Within HSE, CdHgZnSe3 in Cm is found to have a lattice constant a of 14.07 Å, a lattice constant b of 4.235 Å, a lattice constant c of 6.022 Å, a density of 6.297 g/cm³, a mean distance to the nearest neighbour of 2.536 Å and a β of the conventional cell of 115.3 °. Within r²SCAN, sulfur on the oxygen site (6-fold site) in Lu2Ba2O5 in P4/mmm, No. 123 (1 in every 20 substituted) is found to have a lattice constant a of 4.310 Å, a lattice constant c of 8.599 Å, a mean distance from the doped site to its 2 nearest neighbours of 2.427 Å and a change in volume per atom of 3.387 %. Zn substituting for Al (site 1 of 3) in GaAl5As6 in C222 (1 in 10) was studied in r²SCAN, where its lattice constant a equals 5.649 Å, its lattice constant b equals 17.14 Å, its lattice constant c equals 5.658 Å, its mean distance from the doped site to its 4 nearest neighbours equals 2.458 Å and its change in volume per atom equals -0.162 %. InZnHf4C2 in P-6m2, No. 187 was studied in r²SCAN, where its lattice constant a equals 3.286 Å, its lattice constant c equals 14.50 Å, its density equals 11.24 g/cm³, its mean distance to the nearest neighbour equals 2.460 Å and its shortest distance between two atoms equals 2.256 Å. Within r²SCAN, Si7C3Ge4 in P1, No. 1 is found to have a lattice constant a of 3.528 Å, a lattice constant b of 6.146 Å and a lattice constant c of 10.74 Å. In the lab, GeS2 (Fdd2) shows a = 11.66, b = 22.34, c = 6.86 Å (diffraction, on the paper's own axes). Within HSE, GeS2 in Fdd2, No. 43 is found to have a lattice constant a of 10.95 Å and a lattice constant b of 22.79 Å. Within r²SCAN, cadmium on the indium site in InScY2N4 in C2/m, No. 12 (1 in every 4 substituted) is found to have a lattice constant a of 22.04 Å, a lattice constant b of 3.372 Å, a lattice constant c of 5.798 Å, a mean distance from the doped site to its 6 nearest neighbours of 2.472 Å and a change in volume per atom of 0.461 %. Within r²SCAN, In substituting for Si in BeAg2SiS4 in I-4 (1 in 5) is found to have a lattice constant a of 5.633 Å, a lattice constant c of 9.837 Å, a mean distance from the doped site to its 4 nearest neighbours of 2.444 Å and a change in volume per atom of 2.104 %. Mercury on the zinc site in ZrCuSiAs-type ZnLaAsO (1 in every 8 substituted) was studied in r²SCAN, where its lattice constant a equals 4.110 Å, its lattice constant c equals 9.130 Å, its mean distance from the doped site to its 8 nearest neighbours equals 2.816 Å and its change in volume per atom equals 1.240 %. Within r²SCAN, BiPd6Ti in P4/mmm, No. 123 is found to have a lattice constant a of 3.994 Å and a lattice constant c of 8.025 Å. SrGeF6 in P312, No. 149 was studied in HSE, where its lattice constant a equals 5.356 Å, its lattice constant c equals 5.046 Å, its density equals 3.632 g/cm³, its mean distance to the nearest neighbour equals 1.883 Å and its mean distance from Ge to its 6 nearest neighbours equals 1.803 Å. ordered HgSe0.6Te0.4 in Cm, No. 8 was studied in r²SCAN, where its lattice constant a equals 7.757 Å, its lattice constant b equals 22.42 Å and its lattice constant c equals 4.481 Å. Bismuth on the antimony site (site 1 of 2) in Sn2Zn2AsSb3 in C2, No. 5 (1 in every 12 substituted) was studied in r²SCAN, where its lattice constant a equals 13.88 Å, its lattice constant b equals 6.224 Å, its lattice constant c equals 6.224 Å, its mean distance from the doped site to its 4 nearest neighbours equals 2.822 Å and its change in volume per atom equals 0.647 %. Within r²SCAN, antimony on the sulfur site (site 4 of 5) in Zn5Cd2S5Se2 in R3m, No. 160 (1 in every 15 substituted) is found to have a lattice constant a of 3.962 Å, a lattice constant c of 69.28 Å, a mean distance from the doped site to its 4 nearest neighbours of 2.675 Å and a change in volume per atom of 1.634 %. Within r²SCAN, ZnAgYLa in P4mm, No. 99 is found to have a lattice constant a of 3.666 Å, a lattice constant c of 7.448 Å, a density of 6.653 g/cm³, a mean distance to the nearest neighbour of 3.122 Å and a shortest distance between two atoms of 3.066 Å. Zr3IrRhAuZn3 in P3 was studied in r²SCAN, where its lattice constant a equals 7.277 Å and its lattice constant c equals 3.389 Å. Within r²SCAN, Ti5Si3O in P6_3/mcm, No. 193 is found to have a lattice constant a of 7.407 Å and a lattice constant c of 5.122 Å. Lutetium on the titanium site in MoSi2-type PdTi2 (1 in every 18 substituted) was studied in r²SCAN, where its lattice constant a equals 3.121 Å, its lattice constant c equals 10.01 Å, its mean distance from the doped site to its 14 nearest neighbours equals 3.007 Å and its change in volume per atom equals 2.037 %. Within r2SCAN+rVV10, tantalum on the molybdenum site (site 2 of 2) in VMo2WSe8 in P3m1, No. 156 (1 in every 6 substituted) is found to have a lattice constant a of 3.325 Å, a lattice constant c of 25.95 Å, a mean distance from the doped site to its 6 nearest neighbours of 2.563 Å and a change in volume per atom of 0.374 %. Sc4Cu2ZnAl in R-3m was studied in r²SCAN, where its lattice constant a equals 4.674 Å, its lattice constant c equals 22.90 Å, its density equals 4.590 g/cm³, its mean distance to the nearest neighbour equals 2.825 Å and its shortest distance between two atoms equals 2.802 Å. Tin on the antimony site (site 4 of 4) in Sb4Te3 in C2/m, No. 12 (1 in every 24 substituted) was studied in r2SCAN+D3(BJ), where its lattice constant a equals 7.454 Å, its lattice constant b equals 4.280 Å, its lattice constant c equals 28.12 Å, its mean distance from the doped site to its 6 nearest neighbours equals 3.115 Å and its change in volume per atom equals -0.519 %. Ga2RhSr6 in P-62m, No. 189 was studied in r²SCAN, where its lattice constant a equals 8.927 Å, its lattice constant c equals 4.453 Å, its density equals 4.150 g/cm³, its mean distance to the nearest neighbour equals 3.310 Å and its shortest distance between two atoms equals 3.099 Å. Within r2SCAN+rVV10, lead on the thallium site in TlHCl2 in P2_1/m, No. 11 (1 in every 8 substituted) is found to have a lattice constant a of 3.810 Å, a lattice constant b of 4.976 Å, a lattice constant c of 10.43 Å, a mean distance from the doped site to its 9 nearest neighbours of 3.132 Å and a change in volume per atom of -0.802 %. Tantalum on the niobium site in NbSc3O in R-3m, No. 166 (1 in every 7 substituted) was studied in r²SCAN, where its lattice constant a equals 6.259 Å, its lattice constant c equals 7.661 Å, its mean distance from the doped site to its 12 nearest neighbours equals 3.117 Å and its change in volume per atom equals -0.057 %. Within r²SCAN, titanium on the vanadium site (site 1 of 2) in V2NbTa2N5 in P3m1, No. 156 (1 in every 8 substituted) is found to have a lattice constant a of 2.882 Å, a lattice constant c of 13.92 Å, a mean distance from the doped site to its 6 nearest neighbours of 2.136 Å and a change in volume per atom of 0.560 %. Within r2SCAN+D3(BJ), TiHfSe2Te2 in P-3m1, No. 164 is found to have a lattice constant a of 3.750 Å and a lattice constant c of 12.74 Å. Aluminum on the silicon site in CuBaSi2P3 in P2_1/m, No. 11 (1 in every 8 substituted) was studied in r²SCAN, where its lattice constant a equals 4.583 Å, its lattice constant b equals 10.23 Å, its lattice constant c equals 6.928 Å, its mean distance from the doped site to its 4 nearest neighbours equals 2.393 Å and its change in volume per atom equals 0.325 %. Within r²SCAN, tin on the nickel site (4-fold site) in Ni5CuSe8 in F-43m, No. 216 (20% Sn doping) is found to have a lattice constant a of 10.34 Å, a mean distance from the doped site to its 4 nearest neighbours of 2.580 Å and a change in volume per atom of 11.03 %. Within r²SCAN, oxygen on the nitrogen site in SnCaN2 in I-42d, No. 122 (1 in every 16 substituted) is found to have a lattice constant a of 5.627 Å, a lattice constant c of 8.096 Å, a mean distance from the doped site to its 2 nearest neighbours of 2.131 Å and a change in volume per atom of 1.528 %. Measurements on KSiH3 (Pnma) find a = 8.8, b = 5.416, c = 6.823 Å (diffraction, on the paper's own axes). β-KSiH3 in Pnma was studied in HSE, where its lattice constant a equals 8.835 Å, its lattice constant b equals 5.412 Å and its lattice constant c equals 6.862 Å. Hafnium on the plutonium site in cubic Laves phase Al2Pu (1 in every 16 substituted) was studied in GGA-PBEsol, where its lattice constant a equals 7.645 Å, its mean distance from the doped site to its 16 nearest neighbours equals 3.186 Å and its change in volume per atom equals -0.591 %. Experiment gives H4NI (P4/nmm) a = 4.315 Å (tetragonal CsCl type, below -42 C). Experiment gives H4NI (cubic, Fm-3m) a density of 2.514 g/cm³ (298 K). γ-H4NI was studied in HSE06+D3, where its lattice constant a equals 6.123 Å, its density equals 2.906 g/cm³, its mean distance to the nearest neighbour equals 1.294 Å and its mean distance from I to its 4 nearest neighbours equals 2.602 Å.